formula & symmetry & system & experiment & functional & result \\
\hline
CuAlSTe & I212121 & - & - & hybrid DFT (HSE06) & calculated lowest direct bandgap 1.786 eV \\
Mg3STe2 & Imm2 & - & - & evGW0@r²SCAN & calculated lowest direct bandgap 3.809 eV \\
BaSeBr & Immm & - & - & hybrid DFT (HSE06) & calculated lowest direct bandgap 2.794 eV \\
CsRbIn2I6 & Cm & - & - & DSH & calculated lowest direct bandgap 4.389 eV \\
ScAlN2 & P-4m2 & at 2 GPa & - & MS0 & calculated lowest direct bandgap 3.405 eV \\
wurtzite InAs & P63mc & - & InAs (wurtzite, P63mc): band gap = 0.44 eV (nanostructure, 300 K, polarized photocurrent spectroscopy) & hybrid DFT (HSE06) & calculated lowest direct bandgap 0.441 eV \\
Sc2In2YN5 & R3m & - & - & WC & calculated lowest direct bandgap 1.633 eV \\
ScTaO4 & C2/m & - & - & hybrid DFT (HSE06) & calculated lowest direct bandgap 5.875 eV; direction-averaged hole mass m_h (harmonic mean) 6.551 m_e; Voigt–Reuss–Hill shear modulus 59.89 GPa; E_Hill 161.7 GPa; ν_VRH 0.350; longitudinal wave velocity of the polycrystalline aggregate 6.632 km s⁻¹ \\